Computed values

formula & symmetry & case & experiment & functional & remark & result \\
\hline
orthorhombic As2 K5 Pd2 & Cmcm & - & - & r²SCAN+rVV10 & - & current spin polarization P (majority minus minority) 0.0 %; rms electron velocity at the Fermi level 2.66 10⁵ m/s; minimum directional plasma frequency 0.34 eV; ρλ product 69.9 10⁻¹⁶ Ω m²; best-axis resistivity scaling figure of merit ρ$_0$ × λ 27.9 10⁻¹⁶ Ω m²; ρλ along the worst axis 778.0 10⁻¹⁶ Ω m² \\
trigonal Be3 Cr1 O6 & P31m & - & - & r²SCAN & - & magnetic moment per atom 0.0 μB/atom \\
PbZrS3 & Pnma & - & - & GGA-PBEsol & - & static relative permittivity 72 \\
orthorhombic Ca1 N6 & Ccce & gap: HSE06, wavelength: 546, thickness: 500 & - & r²SCAN with independent particles and HSE06's gap, where absorption reaches 1 per μm & by direct transitions alone, 0.79 eV above the indirect gap & photon energy at α = 1 × 10⁴ cm⁻¹ 5.05 eV \\
orthorhombic Os2 Tc1 Zr3 & Cmcm & - & - & r²SCAN & the magnetic order is undecided & maximum local magnetic moment 0.23 μ_B; saturation magnetization 0.03 T; magnitude of the spin polarization at the Fermi level 10 %; min(E$_{non}$-FM) − E$_{FM}$ 1 meV per magnetic atom \\
Ge2SiH & P1 & scheme: MBD-FI, parts: layers & - & HSE06+MBD-FI (on r²SCAN+rVV10's structures) & - & E$_{exf}$ (HSE06+MBD-FI) 14.6 meV Å⁻² \\
LaNb4O6 & P4/mmm & - & - & r²SCAN & - & magnetic moment per atom 0.0 μB/atom \\
PbSc2Br4Cl4 & C2/m & - & - & r²SCAN+rVV10 & - & lowest optic-mode frequency ω$_{opt}$,min 25 cm-1; highest phonon frequency at Γ with the non-analytical term correction 348 cm-1; total hyperbolic bandwidth 198 cm-1; lowest IR-active phonon frequency 39 cm-1 \\
Y2NbRu3 & Cmmm & - & - & GGA-PBEsol & - & atomic volume 18 Å3/atom \\
orthorhombic Be1 Br1 Cl1 & Pmm2 & - & - & r²SCAN+rVV10 & - & magnetic moment per atom 0.0 μB/atom \\
triclinic Ba2 H1 Nb1 O6 Sr1 & P1 & gap: HSE06, wavelength: 1064, thickness: 500 & - & r²SCAN with independent particles and HSE06's gap, where absorption reaches 1 per μm & 0.36 eV above the gap & photon energy at α = 1 × 10⁴ cm⁻¹ 5.44 eV \\
YSeF & P63/mmc & - & - & r²SCAN with independent particles and HSE06's gap & - & high-frequency dielectric constant ε$_∞$ in the independent-particle approximation 4.92; Abbe number 12.9; polarization anisotropy of the absorption onset 0.34 eV; theoretical maximum solar cell efficiency for a film 500 nm thick 0.7 %; α(589 nm) 0.00 per μm \\
coesite (SiO2) & C2/c & - & SiO2 (P42/mnm): optical gap 8.75 eV (single crystal, 290 K, optical absorption threshold) & HSE & - & computed direct gap E$_g$^dir 7.90 eV \\
rhombohedral Mg1 Mo3 N4 & R$\bar{3}$m & - & - & phonons alone in PBEsol, at 300 K & - & electron mean free path λ (300 K) 5.0 nm \\
monoclinic I4 Na2 Sn1 & C2/m & - & - & r²SCAN & - & formation energy from the elements -1.1 eV per atom \\
tetragonal In1 Pt3 & I4/mmm & - & - & r²SCAN & - & formation energy from the elements -0.4 eV per atom \\